DFT results

Q: What does rev-vdW-DF2 give for LuNiC₂ (Amm2)?
A: The cell parameter a is 3.440 Å, the lattice constant b is 4.474 Å and the cell parameter along the c axis is 5.942 Å.
Measurements on LuNiC2 (Amm2) find a = 3.45, b = 4.479, c = 5.986 Å (295 K, powder X-ray diffraction, on the paper's own axes).

Task: estimate the HSE result for ZnB₁₂O₁₄(OH)₁₀ (P2₁/c).
Answer: cell parameter a 11.634 Å, lattice constant b 8.613 Å, cell parameter along the c axis 8.705 Å and angle between the a and c axes 102.17 degrees

Task: estimate the PBE0 result for zinc-blende CuI.
Answer: calculated minimum vertical gap between the valence and conduction bands 3.27 eV
Experimentally, it has a band gap of 2.95 eV (298 K).

Task: estimate the HISS result for CdSb-type ZnAs (structure relaxed at the r²SCAN level).
Answer: calculated bandgap 1.17 eV
In experiments on it, the band gap is 0.9 eV (diffuse reflectance).